Calculated properties

HSE06 predicts that Mn2SnS4 (Cmmm) has a calculated energy gap of 1.4 eV.

HSE06 gives CsCu₃Se₂ (P3̄m1, #164) a calculated minimum direct band gap of 2.96 eV, a crystal density of 4.24 g cm⁻³ and an energy relative to competing phases of -28 meV per atom.

r2SCAN+rVV10 gives LiAlF₄ (Cccm, #66) a crystal density of 2.59 g cm⁻³, an energy relative to competing phases of 25 meV per atom and an E_coh per atom of 5.14 eV/atom.

strained cells' levels (r2SCAN, without spin-orbit coupling) gives YSeF (P6̄m2, #187) (temperature: 300, bands: hse06, carriers: holes, doping: 19) a deformation potential E_def of the valence band of 4.4 eV.

PBE predicts that CsICl₂ (R3̄m, #166) has a crystal density of 3.51 g cm⁻³, an energy relative to competing phases of -30 meV per atom and an E_coh per atom of 2.38 eV/atom. When it is measured, the density is 3.86 g/cm³.

r2SCAN predicts that YbPdAl (Pnma, #62) has a crystal density of 8.65 g cm⁻³, an energy relative to competing phases of -28 meV per atom, an E_coh per atom of 4.09 eV/atom and a DOS(EF) of 0.91 per eV per atom.

the Wannier-Mott model (on r2SCAN's masses and permittivity) gives CsNaSe (P4/nmm, #129) a Wannier-Mott exciton binding energy of 0.208 eV and a Wannier exciton Bohr radius aX of 9.1 Å.

r2SCAN gives Sr₂PdC₃ (P4/mmm, #123) a ΔHf of -0.1 eV/atom.

HSE06 gives θ-Al₂O₃ (C2/m, #12) a calculated minimum direct band gap of 6.91 eV, a crystal density of 3.62 g cm⁻³ and an energy relative to competing phases of 20 meV per atom. In the lab, Al2O3 (C2/m) shows a density of 3600 kg/m³ (θ, approximate value). In the lab, Al2O3 (α, R-3c) shows a band gap of 8.8 eV (direct).

PBEsol, harmonic gives half-Heusler ZrIrSb (element: Sb) a lowest Γ-point optical phonon frequency (PBEsol, negative if imaginary) of 173 1/cm, a GGA-PBEsol frequency of the top Gamma-point phonon excluding the LO shift of 203 1/cm, a min ωph(q) over cell-doubling q (PBEsol, < 0 if imaginary) of 90 1/cm, a largest imaginary phonon frequency from PBEsol (shown as negative, 0 if none) of 0 1/cm, a maximum phonon frequency (PBEsol) of 241 1/cm and an average phonon frequency (PBEsol) of 160 1/cm.

scattering in proportion to the density of states in r2SCAN predicts that Rb₂AuBi (Cmcm, #63) (temperature: 600, doping: 19) has an n-type Seebeck coefficient S (10¹⁹ cm⁻³, 600 K, DOS-proportional scattering) of -172 μV K⁻¹ and a p-type Seebeck coefficient S (10¹⁹ cm⁻³, 600 K, DOS-proportional scattering) of 490 μV K⁻¹.

r2SCAN+rVV10 predicts that K₄Sn₂₃ (I4̄3m, #217) (no spin) has a crystal density of 5.15 g cm⁻³, an E_coh per atom of 3.20 eV/atom and a DOS(EF) of 0.335 per eV per atom.

r2SCAN predicts that CsMgH3 (P63/mmc) has an atomic volume of 18 Å^3/atom.

r2SCAN+rVV10 gives K₂ZnI₄ (P2₁, #4) a crystal density of 3.88 g cm⁻³, an energy relative to competing phases of -13 meV per atom and an E_coh per atom of 2.60 eV/atom.

r2SCAN+rVV10 gives LiSrBi (Pnma) a lowest zone-center optical phonon frequency of 51 1/cm and a maximum zone-center phonon frequency with LO-TO splitting of 332 1/cm.

r2SCAN+rVV10 gives CdBi₂Se (P6₃/mmc, #194) a ΔHf of -0.2 eV/atom.

HSE06 gives Na2PdC2 (P-3m1) a calculated minimum direct band gap of 1.72 eV. Experimentally, it has a smallest direct gap of 2.09 eV (powder, diffuse reflectance).

r2SCAN gives Hf₃ZnB₄ (P6̄m2, #187) a crystal density of 10.86 g cm⁻³, an E_coh per atom of 6.47 eV/atom and a DOS(EF) of 0.297 per eV per atom.

r2SCAN+rVV10 predicts that Li₂MgBr₄ (I4̄2m, #121) has a hydrostatic piezoelectric coefficient dh of 0.0 pC/N, a max. piezoelectric shear coefficient d_shear of 21.7 pC/N and a maximum thickness-shear electromechanical coupling coefficient k² of 7.8 %.

PBEsol gives CuTlIn (F4̄3m, #216) a magnetic moment of 0.0 μ_B/atom.

r2SCAN+rVV10, harmonic predicts that ReTe₂ (P2₁/c, #14) (element: Te) has a r2SCAN frequency of the lowest optical mode at Γ (negative values denote imaginary frequencies) of 86 1/cm, a highest zone-centre mode frequency from r²SCAN, neglecting LO–TO splitting of 243 1/cm, a softest cell-doubling zone-boundary phonon in r2SCAN (imaginary frequencies given as negative) of 60 1/cm, a r²SCAN minimum phonon frequency (negative if imaginary, otherwise set to 0) of 0 1/cm, a phonon cutoff frequency from r2SCAN of 259 1/cm and a mean phonon wavenumber at the r²SCAN level of 159 1/cm.

r2SCAN+rVV10 predicts that KSm2Sb3Se8 (Pnma) has a crystal density of 5.85 g cm⁻³ and an energy relative to competing phases of -10 meV per atom.

PBEsol predicts that TbAlGeTe (P3m1, #156) (temperature: 300) has a thermopower of the undoped material at 300 K agreed on by both scattering models of 0 μV K⁻¹.

r2SCAN predicts that Na2NiIrH6 (Fm-3m) has an atomic volume of 8 Å^3/atom.